According to MS-PBEl, MnFe₃Pd₃Ni (Pmm2, orthorhombic) (at 8 GPa) has a total magnetic moment per atom of 1.82 μB/atom.

At the r2SCAN level, KLi₂Ag₃O₆ (C2/m, monoclinic) shows a ⟨dNN⟩ (Li site, 10-fold coordination) of 2.682 Å.

According to MS-B86bl, HfZrN2O (I4mm) (remark: doubtful) has an electron band mass of 0.34 m0.

At the r2SCAN+D3(BJ)-ATM level, TaS2 (R3m) (at 6 GPa) shows a cell volume per atom of 17.8 Å3/atom. Measurements on TaS2 (Fmm2) at ambient pressure find a volume of 35.06 Å³/atom (diffraction).

At the r2SCAN level, NaSrSbCl6 (P312) shows an electron band mass of 1.20 m0.

According to HSE06, AgAlSe₂O₈ (C2/m, monoclinic) has an electron band mass of 0.46 m0.

According to r2SCAN, IrPtRh₄Ni₂Al₈ (Imm2, orthorhombic) (uniaxial strain ∥ [001]: -4.5%, transverse dimensions constant) has a density of states N(E) averaged over approximately EF ± 0.4 eV of 0.443 states/eV per atom and a σ (uniaxial, tension positive) of -18.37 GPa.

At the SCAN level, selenium dioxide (P2₁2₁2₁, orthorhombic) (+1.2% shear deformation between [100] and [001]) shows a theoretical minimum vertical band gap of 3.821 eV.